Simulation summary

PtI2 [C2/m, No. 12]
functional: HSE
calculated band-gap energy: 1.41 eV

GeP2S [Pmn2_1, No. 31]
functional: r²SCAN+rVV10
density ρ: 3.37 g cm⁻³
E_coh: 3.68 eV per atom

Sr3WN4 [P-42_1c, No. 114]
functional: r²SCAN
average volume per atom: 17.3 Å^3/atom

CsPdTlAs2 [Cmcm]
functional: r²SCAN+rVV10
εs: 24.8

Zr3Si [Pnma, No. 62]
functional: r²SCAN
magnetization M: 0.00 μ_B/atom

Ta2Nb3S2 [I4/mmm, No. 139]
functional: r²SCAN
density ρ: 9.60 g cm⁻³
energy relative to competing phases: 7 meV/atom
E_coh: 6.54 eV per atom
electronic DOS g(EF): 0.48 per eV per atom

Cd4Te6O13Cl6 [P-1, No. 2]
functional: r²SCAN+D4
remark: without LO-TO splitting
highest-frequency Γ mode without LO–TO splitting: 784 cm-1

AgZn2 [Fd-3m, No. 227]
functional: PBEsol, at 300 K with vibrations
finite-temperature volume V at 300 K (DFT-PBEsol, vibrations included): 14.99 Å^3/atom

CuAlSi2As4 [I-42m, No. 121]
functional: HSE
magnetization M: 0.00 μ_B/atom

Sb2O3(TeO3) [P2_1, No. 4]
functional: r²SCAN
density ρ: 5.70 g cm⁻³
energy relative to competing phases: 70 meV/atom
E_coh: 3.99 eV per atom

Ca4AsCl5 [P-3m1, No. 164], gap: HSE06, wavelength: 589, thickness: 500
functional: HSE06 (with r²SCAN's spin-orbit coupling added)
calculated band gap with SOC: 3.03 eV
calculated difference between the minimum direct and fundamental band gaps including spin–orbit coupling: 0.00 eV

In2HfBr6 [P-3, No. 147]
functional: r²SCAN+rVV10
formation energy from the elements: -1.23 eV per atom

TiPN3 [Cc, No. 9]
functional: r²SCAN, for one domain at 0 K
unsigned longitudinal piezoelectric modulus d in the c direction: 1.6 pC/N

SrTiO3 [R-3c, No. 167]
functional: r²SCAN
CBM effective mass: 0.69 m0
measured: SrTiO3 (Pm-3m): electron mass = 1.5 mₑ (a cyclotron mass, at a low temperature, by quantum oscillations, on electron-doped single crystals)

NaBiF6 [R-3, No. 148]
functional: r²SCAN+rVV10
magnetization M: 0.00 μ_B/atom

InGa2Se3 [Cm, No. 8], gap: HSE06, wavelength: 589, thickness: 500
functional: HSE06 (with r²SCAN's spin-orbit coupling added)
calculated band gap with SOC: 1.48 eV
calculated difference between the minimum direct and fundamental band gaps including spin–orbit coupling: 0.00 eV